Formula	Symmetry	Case	Functional	Remark	Result	lab value
cesium rubidium sulfide (CsRbS)	P4$_2$/mmc, no. 131	-	r²SCAN	-	average electron effective mass 0.36 m0	-
RbMgCl3	Pm-3m	+0.5% biaxial strain in the (110) plane	PBEsol+D3	-	mean atomic volume 24.4 A^3/atom	unstrained RbMgCl3 (P63/mmc): volume 25.54 Å³/atom (diffraction)
ordered Mg$_{0.6}$Cd$_{0.4}$O	Immm, no. 71	-	r²SCAN	-	crystallographic density D$_x$ 5.753 g/cc; average nearest-neighbor distance ⟨d$_{NN}$⟩ 2.135 Å; a-axis lattice constant 3.080 Å; unit-cell parameter b 4.454 Å; lattice parameter c 15.89 Å; average Cd-site bond length (6 nearest neighbors) 2.327 Å	-
L12 Mn$_3$Ge	-	-	LAK	-	density of states within about 0.2 eV of the Fermi energy 1.014 states/eV per atom; average band velocity magnitude at E$_F$ 3.610 10⁵ m/s; near-E$_F$ spin polarization -63.92 %; largest on-site spin moment 3.905 μ_B	ordered moment 0.87 μB (powder, for Mn, saturation magnetisation per Mn)
RhTi$_3$ intermetallic	Pm-3m, no. 221	at the lattice parameters of RhAl$_3$	r²SCAN	-	density of states within about 0.2 eV of the Fermi energy 1.502 states/eV per atom; average band velocity magnitude at E$_F$ 2.957 10⁵ m/s	-
scandium zinc rhodium oxide (ScZnRhO$_4$)	Imma, no. 74	-	HSEsol	-	mean atomic volume 11.0 A^3/atom	-
Lu$_4$S$_3$O$_4$	Amm2, no. 38	-	optB88-vdW	-	average electron effective mass 0.33 m0	-
scandium gallium silicide (Sc$_2$GaSi$_2$)	P4/mbm, no. 127	-	HISS	-	lowest q = 0 optical phonon frequency ν$_{opt}$ (minus sign if imaginary) 97.52 cm^-1	-
calcium palladium antimonide (Ca$_2$Pd$_3$Sb)	R-3m, no. 166	-	r²SCAN+D3(BJ)	-	mean atomic volume 19.8 A^3/atom	-
Ba2Au2Sn	Immm	+3% biaxial strain in the (100) plane	HSE	without LO-TO splitting	highest Γ-point phonon frequency 95 cm^-1	-
CaAg2Te2	P-3m1	on the lattice of SrAg2Te2	HSE	-	calculated minimum direct energy gap 1.646 eV	-
ordered Si$_{0.5}$Sn$_{0.5}$	P3m1, no. 156	-	GFN1-xTB (tight binding)	-	lowest q = 0 optical phonon frequency ν$_{opt}$ (minus sign if imaginary) 28.77 cm^-1	-
Ag2MgGeS2Se2	Fmm2	-	r²SCAN	-	mean atomic volume 24.1 A^3/atom	-
PtPb2	Fm-3m	-	PET-MAD-S 1.6 (machine-learned potential)	-	lowest q = 0 optical phonon frequency ν$_{opt}$ (minus sign if imaginary) 95.23 cm^-1	-
cadmium magnesium zinc sulfide (Cd$_2$Mg$_3$ZnS$_6$)	Cm, no. 8	-	GGA-PBEsol	-	mean atomic volume 22.7 A^3/atom	-
GaAlB$_3$N$_5$	R3m, no. 160	+1.5% biaxial strain parallel to (0001)	MS0	-	energy difference ΔE with respect to the unstrained lattice 5.692 meV/atom; average in-plane stress (tensile positive) 8.741 GPa	-
niobium zirconium nitride (NbZrN)	P4/nmm, no. 129	-	HSE	-	density of states within about 0.2 eV of the Fermi energy 0.489 states/eV per atom	-
ordered AgAuTe$_{0.5}$Se$_{0.5}$	Cmm2, no. 35	-	LDA	-	calculated band gap E$_g$ 0.00 eV	-
CdSnAsSb	R3m, no. 160	under uniaxial strain of +3% in the [0001] direction	HSE12	-	energy difference ΔE with respect to the unstrained lattice 5.694 meV/atom; applied uniaxial stress (σ > 0 for tension) 1.846 GPa	-
WTaRuNi intermetallic	Pmmm, no. 47	-	GGA-PBEsol	-	intrinsic resistivity at 300 K 13.0 μΩ·cm	-
SrCaPtCu intermetallic	F-43m, no. 216	-	PET-MAD-S 1.6 (machine-learned potential)	-	mean atomic volume 23.3 A^3/atom	-
K2LiScI6	I4/m	-	r²SCAN	-	mean high-frequency relative permittivity 3.863; n$_∞$ (orientational average) 1.965; refractive index difference n$_e$ − n$_o$ -0.027	-
K$_2$CaGe$_2$S$_4$	C2/m, no. 12	-	AM05	-	mean atomic volume 24.8 A^3/atom	-
gold gallium sulfide (AuGaS$_2$)	I-42d, no. 122	-	GGA-PBEsol	-	lowest q = 0 optical phonon frequency ν$_{opt}$ (minus sign if imaginary) -31.12 cm^-1	-